Computed values

When As substituting for S (site 1 of 2) in SnPtS2Te2 (P3m1) (1 in 8) is calculated with rVV10, the DOS near EF (about ±0.4 eV) is 0.331 states/eV per atom. We ran DFT-LDA on PtAu₄Ag intermetallic (Cmc2₁, #36) and found that its DOS near EF (about ±0.4 eV) is 0.360 states/eV per atom. When Sr2Zn4In3Ge (C222) is calculated with EV93, the DOS near EF (about ±0.4 eV) is 0.380 states/eV per atom. We ran DFT (r2SCAN) on cadmium incorporated on the palladium sublattice (next to 5 Pd and 5 Ti) in Ti₃Pd₅ intermetallic (P4/mmm, #123) (dopant: Cd, 20%) and found that its DOS near EF (about ±0.4 eV) is 0.831 states/eV per atom. When a neutral Ga-on-Ti antisite in Ti2RhPtGa2 (P-6m2) (36-atom cell) is calculated with OFR2, the DOS near EF (about ±0.4 eV) is 0.614 states/eV per atom. We ran DFT (r2SCAN) on selenium incorporated on the arsenic sublattice in Ra₂HgAs₂ (radium mercury arsenide) (P4/mbm, #127) (1 out of 12) and found that its DOS near EF (about ±0.4 eV) is 0.316 states/eV per atom. We ran DFT-LDA on MgYCo₄ intermetallic (F4̄3m, #216) and found that its DOS near EF (about ±0.4 eV) is 1.298 states/eV per atom, its spin polarization near EF is -55.30 % and its largest single-site spin moment (m_max) is 1.210 μ_B. When it is measured, the ordered moment is 1 μB (for Co, spontaneous magnetization per Co atom). When manganese incorporated on the tantalum sublattice in Ta₂Ni₉Al intermetallic (P4/mmm, #123) (1 out of 8) is calculated with DFT (PBEsol) (remark: doubtful), the DOS near EF (about ±0.4 eV) is 0.510 states/eV per atom. When a neutral Hf vacancy (site 5 of 6) in Hf6NbC4N3 (Cm) (42-atom cell) is calculated with DFT (PBEsol), the DOS near EF (about ±0.4 eV) is 0.225 states/eV per atom. We ran DFT (PBEsol) on tellurium incorporated on the selenium sublattice (next to 1 In and 3 Sn) in In₃Sn₃Se₈ (indium tin selenide) (R3̄m, #166) (1 out of 16) and found that its DOS near EF (about ±0.4 eV) is 0.401 states/eV per atom. When Ti substituting for Zr (next to 3 C and 3 N) in Hf5Zr2C3N4 (Cm) (1 in 6) is calculated with optPBE-vdW, the DOS near EF (about ±0.4 eV) is 0.255 states/eV per atom. We ran DFT (r2SCAN) on niobium incorporated on the zirconium sublattice in Zr₃Au₃Cu₂ intermetallic (P6̄2m, #189) (1 out of 9) and found that its DOS near EF (about ±0.4 eV) is 0.804 states/eV per atom.